First-principles data

the study of a defect (r2SCAN, against HSE06's band edges) predicts that a nitrogen-for-oxygen substitution in tetragonal garnet calcium metagermanate has a mid-gap defect formation energy in the most favourable chemical-potential limit of 2.73 eV. TASK predicts that ZnSiN2 (zinc silicon nitride) [No. 92] has a calculated bandgap energy of 4.14 eV. DFT-r2SCAN gives Nd12ScMg45 [No. 160] a ρ_calc of 3.17 g/cm3, an energy relative to competing phases of 35 meV atom⁻¹ and an electronic DOS g(E_F) of 0.70 per eV per atom. r2SCAN+rVV10 gives AcI3 (actinium(III) iodide) [No. 194] a ρ_calc of 4.76 g/cm3, an energy relative to competing phases of 172 meV atom⁻¹ and a cohesive energy E_c of 3.72 eV/atom. DFT-PBEsol gives CsNO3 (caesium nitrate) [No. 205] a shear modulus μ of 5 GPa and a modulus of elasticity of 14 GPa. r2SCAN+rVV10 predicts that Ba5BiI5 [C2/m] has a bulk modulus K of 20 GPa. r2SCAN+rVV10 predicts that a (11-20) slab of Na4Sn3GeP4 [No. 156] has an ionization potential of 4.02 eV. DFT-PBEsol gives LaCo2P4 [No. 139] a volume per atom of 15.9 A^3/atom. DFT-r2SCAN predicts that NdAlO3 (neodymium aluminum oxide) [No. 140] has a volume per atom of 10.6 A^3/atom. In the lab, NdAlO3 (R-3c) shows a volume of 10.69 Å³/atom (diffraction). r2SCAN+rVV10 gives CoTe3 [No. 10] a ρ_calc of 7.47 g/cm3, an energy relative to competing phases of 55 meV atom⁻¹, a cohesive energy E_c of 3.21 eV/atom and an electronic DOS g(E_F) of 0.46 per eV per atom. DFT-r2SCAN predicts that K2Tl2V2O7 [P-3m1] has a ρ_calc of 5.06 g/cm3, an energy relative to competing phases of -16 meV atom⁻¹ and a cohesive energy E_c of 4.87 eV/atom. r2SCAN+U gives Ca4VO5 [No. 87] a calculated direct gap E_g^dir of 2.51 eV. DFT-r2SCAN gives a (110) slab of Sc7Pd40AlSn8 [No. 139] a surface formation energy of 1.53 J/m2. DFT-r2SCAN predicts that a (101) slab of PbGe12Si11O48 [No. 1] (remark: may be polar) has a surface formation energy of 1.29 J/m2. HSE06+D3 predicts that YZnAsS [No. 160] has a net spin moment of 0.00 Bohr magnetons per atom. DFT-HSE06 predicts that TlLaSe2 [No. 166] has a calculated direct gap E_g^dir of 2.72 eV and a calculated electronic band gap E_g with SOC included of 2.17 eV.